Hf2STe3 (C2/m) by r2SCAN+D3(BJ) → length of lattice vector a 17.54 Å, cell parameter along the b axis 3.882 Å, cell length c 13.38 Å, density 7.081 g/cm^3, avg. NN distance rNN 2.692 Å, β (conventional cell) 127.4 °
Sr2ScO3F (P4/nmm) by HSE06 → length of lattice vector a 4.055 Å, cell length c 12.90 Å, density 4.496 g/cm^3, avg. NN distance rNN 2.203 Å
tetragonal GaNbO₆Sr₂ (I4/m, no. 87) by HSE06 → length of lattice vector a 5.559 Å, cell length c 7.914 Å, density 5.891 g/cm^3, avg. NN distance rNN 2.107 Å [measured: a = 5.575 Å (X-ray powder diffraction)]
Ta2Cr2AlC3 (P63/mmc) by PBEsol → length of lattice vector a 3.024 Å, cell length c 22.68 Å, density 9.777 g/cm^3, avg. NN distance rNN 2.147 Å, shortest C–neighbor distance in the first coordination shell 1.963 Å, first-shell C bond distance (max.) 2.210 Å